Computed values

| Crystal | Space group | Case | Theory | Remark | Result | expt. |
|---|---|---|---|---|---|---|
| LaGaTe2 | P21/m | - | HSE06+D3 | - | mean atomic volume 27.7 A^3/atom | - |
| monoclinic NdAsO4 | P2_1/c, no. 14 | F_O defect | the study of a defect in HSE06 (with r²SCAN's lattice and size correction) | 4f levels left out | acceptor transition level of the defect above the valence band maximum (HSE06) 3.49 eV; distance of the deepest charge transition level from the closer band edge, calculated with HSE06 2.81 eV; dopant donor level below the CBM (HSE06) 2.81 eV | - |
| MnZr8Si7O32 | C2 | - | PBE0 | - | mean atomic volume 9.8 A^3/atom | - |
| ThMn2Co3 | P6/mmm | (30-31) surface | r2SCAN meta-GGA | - | workfunction 3.53 eV | - |
| monoclinic ordered Sc0.25Al0.75N | Cm, no. 8 | Al_i defect | r²SCAN, against HSE06's band edges | - | acceptor transition level relative to the valence band maximum 4.75 eV | - |
| monoclinic LaTaO4 | - | - | DD-r²SCANH with spin-orbit coupling | - | theoretical band-gap energy 5.82 eV | - |
| tetragonal Hf2TiN3 | I4/mmm, no. 139 | S_i defect | r2SCAN meta-GGA | - | volume occupied by a single inserted S atom 21.2 Å3; net spin moment change of the simulation cell after inserting one sulfur atom 0.00 Bohr magnetons | - |
| Ca2InN | Cmcm | - | DFT (PBEsol) | - | mean atomic volume 21.3 A^3/atom | volume 22.16 Å³/atom (diffraction) |